{"compound": "rhombohedral MgO2Sn", "space_group": "R3m, rhombohedral", "method": "DFT-PBEsol", "V/N [A^3/atom]": 14.9}
{"compound": "InAlN2", "space_group": "P3m1", "system": "-2.4% biaxial strain in the (10-10) plane", "method": "CHGNet 0.3.0 (machine-learned potential)", "V/N [A^3/atom]": 13.0}
{"compound": "hexagonal Mo3N4Zr", "space_group": "P-6m2, hexagonal", "method": "optB88-vdW", "V/N [A^3/atom]": 10.6}
{"compound": "LiH", "space_group": "Fm-3m", "method": "PET-OMAD-S (machine-learned potential)", "V/N [A^3/atom]": 7.8, "measured": "volume 8.45 Å³/atom (diffraction)"}
{"compound": "rock-salt TiN", "space_group": "Fm-3m", "method": "DFT-PBEsol", "V/N [A^3/atom]": 9.3, "measured": "volume 9.49 Å³/atom (diffraction)"}
{"compound": "NaCl-type yttrium antimonide", "method": "DFT-PBE", "V/N [A^3/atom]": 30.0, "measured": "volume 29.28 Å³/atom (diffraction)"}
{"compound": "ZB gallium arsenide", "system": "+1.5% biaxial strain in the (111) plane", "method": "DFT-PBE", "V/N [A^3/atom]": 24.3, "measured": "unstrained GaAs (F-43m): volume 22.59 Å³/atom (diffraction)"}
{"compound": "rhombohedral CNNaO", "space_group": "R3m, rhombohedral", "system": "+1% biaxial strain in the (11-20) plane", "method": "AM05", "V/N [A^3/atom]": 15.0, "measured": "unstrained CNNaO (R3m): volume 13.93 Å³/atom (diffraction)"}
{"compound": "cubic PdSiZr", "space_group": "F-43m, cubic", "method": "rev-vdW-DF2", "V/N [A^3/atom]": 18.9}
{"compound": "hexagonal CaHg2", "space_group": "P6/mmm, hexagonal", "method": "DFT-r2SCAN", "V/N [A^3/atom]": 25.5}
{"compound": "fluorite-type LaH2", "space_group": "Fm-3m", "method": "DFT-PBE", "V/N [A^3/atom]": 15.1, "measured": "volume 15.09 Å³/atom (diffraction)"}
{"compound": "hexagonal AsPTa2", "space_group": "P-6m2, hexagonal", "method": "PET-MAD-S 1.6 (machine-learned potential)", "V/N [A^3/atom]": 16.5}
{"compound": "rutile tin dioxide", "system": "-2% biaxial strain in the (001) plane", "method": "DFT-r2SCAN", "V/N [A^3/atom]": 11.8, "measured": "unstrained SnO2 (P42/mnm): volume 11.91 Å³/atom (diffraction)"}
{"compound": "tetragonal LaNi2Si2", "space_group": "I4/mmm, tetragonal", "method": "DFT-r2SCAN", "V/N [A^3/atom]": 16.3}
{"compound": "CuIr", "space_group": "P4/mmm", "method": "DFT-r2SCAN", "V/N [A^3/atom]": 13.1}
{"compound": "rhombohedral AsBInN", "space_group": "R3m, rhombohedral", "method": "PET-OMat-S (machine-learned potential)", "V/N [A^3/atom]": 13.8}